Simulation summary

1. inverse Heusler SnRuMn2 (F-43m, #216): DFT (r2SCAN) average volume per atom 15.7 Å³/atom
2. WY6O12 (R-3, #148): hybrid DFT (HSE06) average volume per atom 13.4 Å³/atom; vs measured: volume 13.45 Å³/atom (diffraction)
3. Mg2SrN2 (P-3m1, #164), +1.5% uniaxial strain along [1-100]: OFR2 average volume per atom 14.3 Å³/atom
4. Ti4AlC2As (P-6m2): MACE-MPA-0 (machine-learned potential) average volume per atom 13.5 Å³/atom
5. Sn2Ag2CaBa (Imm2, #44), -0.75% biaxial strain in the (100) plane: hybrid DFT (HSE06) average volume per atom 27.5 Å³/atom
6. LaBrClI (Pm): DFT (PBEsol) average volume per atom 30.7 Å³/atom
7. Nb5TaZrHfS12 (P1, #1): GFN1-xTB (tight binding) average volume per atom 20.3 Å³/atom
8. Mg2NaCsSb2 (P-3m1, #164): SevenNet-l3i5 (machine-learned potential) average volume per atom 32.6 Å³/atom
9. LiIBr2 (P63/mmc, #194): rev-vdW-DF2 average volume per atom 30.9 Å³/atom
10. Mo3WNbTa (Pm, #6): SG4 average volume per atom 16.1 Å³/atom
11. ScSb2Se2S2Br (C2/m, #12), -2% uniaxial strain along [010]: SevenNet-0+D3(BJ) (machine-learned potential) average volume per atom 23.6 Å³/atom
12. V3WSi3Ge (Pm, #6): DFT (r2SCAN) average volume per atom 13.7 Å³/atom